Simulation summary

DFT-HSE06 gives V_Nb⁰ in TaNbO5 (C2, #5) (cell size N_atoms = 28) a calculated widest gap near the Fermi level of 3.442 eV, a calculated gap between filled and empty levels of 3.442 eV, a net spin moment of the cell of 1 μB and a largest spin moment on one atom of 0.459 μB.
HSEsol gives a neutral In vacancy (site 3 of 4) in In4S3Se3 (Cm) (30-atom cell) a calculated widest gap near the Fermi level of 1.272 eV, a calculated gap between filled and empty levels of 1.272 eV, a net spin moment of the cell of 1 μB and a largest spin moment on one atom of 0.305 μB.
HISS predicts that H_O (site 1 of 6) in Bi2S3O12 (C2/c, #15) (1-in-24 replacement) (remark: doubtful: the cell isn't fully relaxed) has a calculated widest gap near the Fermi level of 2.935 eV, a calculated gap between filled and empty levels of 2.622 eV, a net spin moment of the cell of 1 μB and a largest spin moment on one atom of 0.247 μB.
DFT-HSE06 gives La substituting for Ca (4-fold site) in Ca4PdN2 (Cmcm) (1 in 16) a calculated widest gap near the Fermi level of 0.398 eV and a calculated gap between filled and empty levels of 0.000 eV.
DFT-PBEsol predicts that ordered Sn0.4Ge0.2Si0.4 (P1, #1) has a calculated widest gap near the Fermi level of 0.206 eV and a calculated gap between filled and empty levels of 0.206 eV.
DFT-HSE06 predicts that V_Se⁰ (site 2 of 2) in a sheet of ordered MoS1.25Se0.5Te0.25 (cell size N_atoms = 36) has a calculated widest gap near the Fermi level of 1.528 eV and a calculated gap between filled and empty levels of 1.528 eV.
HSE12s+SOC predicts that Pb substituting for Sn (site 2 of 3) in Sn3Si13 (Pm) (1 in 6) has a calculated widest gap near the Fermi level of 0.280 eV and a calculated gap between filled and empty levels of 0.280 eV.
DFT-HSE06 predicts that S_O (site 1 of 2) in ScGe2TaO8 (I-4m2, #119) (1-in-32 replacement) has a calculated widest gap near the Fermi level of 4.354 eV and a calculated gap between filled and empty levels of 4.354 eV.
HISS gives Sc_Ge in germanium(IV) sulfide (GeS2) (P4_2/nmc, #137) (1-in-8 replacement) a calculated widest gap near the Fermi level of 2.009 eV, a calculated gap between filled and empty levels of 0.000 eV and a largest spin moment on one atom of 0.216 μB. Experiment gives undoped GeS2 (amorphous) an optical gap of 3.15 eV.
DFT-HSE06 predicts that wolframite-type indium niobate has a calculated widest gap near the Fermi level of 4.868 eV and a calculated gap between filled and empty levels of 4.868 eV.
BEEF-vdW gives In substituting for Ga in Cu2GaAlTe4 (I-4) (1 in 4) a calculated widest gap near the Fermi level of 0.711 eV and a calculated gap between filled and empty levels of 0.711 eV. When Cu2GaAlTe4 (alloy, I-42d) is measured, the band gap is 1.42 eV (nanostructure).
AK13 predicts that a neutral S vacancy (site 5 of 5) in MgZn5S5Se (Pm) (24-atom cell) has a calculated widest gap near the Fermi level of 2.663 eV and a calculated gap between filled and empty levels of 2.663 eV.
DFT-r2SCAN predicts that B3 beryllium sulphide has a calculated widest gap near the Fermi level of 3.604 eV and a calculated gap between filled and empty levels of 3.604 eV. Experiment gives it a band gap of 5.5 eV.
DFT-HSE06 gives Ga substituting for Pt in CaPtF6 (R-3) (1 in 4) a calculated widest gap near the Fermi level of 4.332 eV, a calculated gap between filled and empty levels of 0.000 eV, a net spin moment of the cell of 0.999 μB and a largest spin moment on one atom of 0.182 μB.
DFT-r2SCAN gives In_Ca in a sheet of CaTlBr3 (1-in-6 replacement) a calculated widest gap near the Fermi level of 1.941 eV and a calculated gap between filled and empty levels of 0.461 eV.
DFT-PBEsol predicts that V_Y⁰ in a sheet of yttrium(III) bromide (YBr3) (cell size N_atoms = 32) has a calculated widest gap near the Fermi level of 2.708 eV and a calculated gap between filled and empty levels of 0.783 eV.
HSE06+D3(BJ) predicts that a neutral O vacancy (next to 3 Cd and 1 Sn) in CdSnO2 (P1) (24-atom cell) has a calculated widest gap near the Fermi level of 1.426 eV and a calculated gap between filled and empty levels of 1.426 eV.
vdW-DF2 predicts that C substituting for P (site 1 of 2) in YPSe (Cm) (1 in 10) has a calculated widest gap near the Fermi level of 0.235 eV and a calculated gap between filled and empty levels of 0.000 eV.
HSE06+D3(BJ) predicts that MgSnO2 (Aem2, #39) has a calculated widest gap near the Fermi level of 2.243 eV and a calculated gap between filled and empty levels of 2.243 eV.
DFT-HSE06 gives C-type yttria a calculated widest gap near the Fermi level of 5.742 eV and a calculated gap between filled and empty levels of 5.742 eV. Measurements on it find a band gap of 5.6 eV (cubic).
DD-r2SCANH gives Hf_Si⁰ in Sn2HfSiO6 (R3, #146) (cell size N_atoms = 40) a calculated widest gap near the Fermi level of 3.554 eV and a calculated gap between filled and empty levels of 3.554 eV.
r2SCAN+rVV10 gives a neutral Ca vacancy in CaI2 (R-3m) (36-atom cell) a calculated widest gap near the Fermi level of 3.677 eV and a calculated gap between filled and empty levels of 0.000 eV. In the lab, undoped CaI2 (P-3m1) shows a band gap of 6.0 eV.
GW (G0W0@r2SCAN) gives Br_Cl in BaH2O7Cl2 (C2/c, #15) (1-in-4 replacement) a calculated widest gap near the Fermi level of 8.208 eV and a calculated gap between filled and empty levels of 8.208 eV.
DFT-HSE06 predicts that Ta substituting for Lu in Lu2Si2O7 (C2/m) (25% Ta) has a calculated widest gap near the Fermi level of 4.366 eV, a calculated gap between filled and empty levels of 1.709 eV and a net spin moment of the cell of 2 μB. Experiment gives undoped Lu2Si2O7 (C2/m) an optical gap of 7.15 eV (10 K, exciton peak in synchrotron VUV luminescence excitation).
r2SCAN50 predicts that V_O⁰ (site 4 of 6) in SnTaNbO6 (Cm, #8) (cell size N_atoms = 27) (remark: doubtful) has a calculated widest gap near the Fermi level of 4.622 eV.
GW (G0W0@HSE06) predicts that Li3AlGa2O6 (Cm, #8) has a calculated widest gap near the Fermi level of 3.980 eV and a calculated gap between filled and empty levels of 3.980 eV.
HSE06+D3(BJ) predicts that ordered Hf0.75Ti0.25S0.25Se1.75 (P3m1, #156) has a calculated widest gap near the Fermi level of 0.673 eV and a calculated gap between filled and empty levels of 0.673 eV.
RS-DDH gives InCrBF6 (P1, #1) a calculated widest gap near the Fermi level of 5.456 eV, a calculated gap between filled and empty levels of 5.456 eV and a largest spin moment on one atom of 3.698 μB.
vdW-DF gives V_H⁰ (site 2 of 2) in Li3RhH4 (Cmcm, #63) (cell size N_atoms = 48) a calculated widest gap near the Fermi level of 0.371 eV and a calculated gap between filled and empty levels of 0.371 eV.
r2SCAN+D3(BJ) predicts that In_Zn in stannite copper zinc silicon selenide (1-in-4 replacement) has a calculated widest gap near the Fermi level of 0.373 eV and a calculated gap between filled and empty levels of 0.000 eV. When undoped Cu2ZnSiSe4 (wurtz-stannite, Pmn21) is measured, the band gap is 2.15 eV (indirect, E perpendicular to c, extrapolated to 0 K).
CAM-B3LYP predicts that TaV3O10 (P-4m2, #115) has a calculated widest gap near the Fermi level of 5.776 eV and a calculated gap between filled and empty levels of 5.776 eV.
DFT-r2SCAN predicts that V_Ag⁰ in Ag2PdO2 (C2/m, #12) (cell size N_atoms = 35) has a calculated widest gap near the Fermi level of 0.797 eV and a calculated gap between filled and empty levels of 0.000 eV.